First-principles data

(11-20)-oriented CoAgAl surface [P3m1, #156], 4.2 Å film by PBE -> N(E) within ~0.2 eV of E_F 0.873 states/eV per atom, spin polarization near E_F -31.57 %, maximum local spin moment 1.623 μ_B
Ga4AlAs3Sb2 [Cm, #8] by PBE -> formation energy from the elements -0.27 eV per atom
WMoO6 [P4mm, #99], vanadium-on-Mo substitution, 1 in 4 by PBE (remark: doubtful) -> substitution energy E_sub 0.62 eV
Cu3TaSe4 [P-43m], Te substituting for Se, 1 in 16 by PBE (remark: doubtful: it includes the strain energy of another functional's geometry) -> substitution energy E_sub 0.52 eV
Hf2TiSiO8 [I-4m2, #119] by PBEsol -> volume 11.3 Å^3/atom
NaBeAs [P6_3/mmc, #194] by r2SCAN -> unit-cell parameter a 3.817 angstrom, length of lattice vector c 8.865 angstrom; vs experiment: a = 3.82, c = 8.948 Å (single crystal, powder and single-crystal diffraction)
SnGeSiN4 [P21/m], (100) surface, 14.2 Å film by PBE -> valence band maximum below the vacuum level 4.97 eV
PdPtSi2 [Pmn2_1, #31] by MACE-MPA-0 (machine-learned potential) -> volume 15.0 Å^3/atom